[DFT-PBE] Tm₄Nb₂O₁₁ in Cm: V/N = 12.5 Å^3/atom
[DFT-r2SCAN] Rb2CuAuC4 in P-3m1: V/N = 31.6 Å^3/atom
[r²SCAN+rVV10] CsAg₃S₂ in P3̄m1: V/N = 29.0 Å^3/atom; vs measured: CsAg3S2 (C2/m): volume = 24.09 Å³/atom (diffraction)
[DFT-r2SCAN] BaEu2(BO3)2 in Cm: V/N = 13.9 Å^3/atom
[r²SCAN+U] A-site-ordered perovskite Cu₃Mn₄ThO₁₂: V/N = 10.0 Å^3/atom; vs measured: volume = 9.96 Å³/atom (diffraction)
[PBE0] cubic KCdF3 in Pm-3m: V/N = 17.2 Å^3/atom; vs measured: KCdF3 (Pnma): volume = 16.13 Å³/atom (diffraction)
[DFT-r2SCAN] ordered LiTa₀.₅Nb₀.₅O₂ in P6̄m2: V/N = 9.7 Å^3/atom
[DFT-r2SCAN] TaNSe in P2₁3: V/N = 15.2 Å^3/atom
[DFT-r2SCAN] Ti3SbN in Pm-3m: V/N = 14.8 Å^3/atom
[r²SCAN+U+rVV10] Cs₂V₂HCl₅ in Amm2: V/N = 25.7 Å^3/atom
[DFT-PBE] ScZrCuZn in F-43m: V/N = 18.1 Å^3/atom
[r²SCAN+U] LaYCo2O6 in Cm: V/N = 10.7 Å^3/atom
[DFT-HSE06] MgAl₂O₄ spinel: V/N = 9.4 Å^3/atom; vs measured: volume = 9.45 Å³/atom (diffraction)
[r²SCAN+U] LiMn₃O₄ in Immm: V/N = 10.1 Å^3/atom
[DFT-r2SCAN] NH4SnI5 in R3m, no spin: V/N = 35.3 Å^3/atom
[DFT-r2SCAN] LuHfNbO₆ in P1: V/N = 11.7 Å^3/atom